Simulation summary

formula	symmetry	method	volume [Å³/atom]	measured
Ag3AsS4	I-42m	TM	22.4	Ag3AsS4 (Pmn21): volume = 22.33 Å³/atom (diffraction)